Benchmark for PrPdSn (Pnma)

Volume
- measured: 23.26 Å³/atom (diffraction)
- calculated, GGA-PBE: 24.2 Å³/atom
- calculated, r²SCAN: 23.9 Å³/atom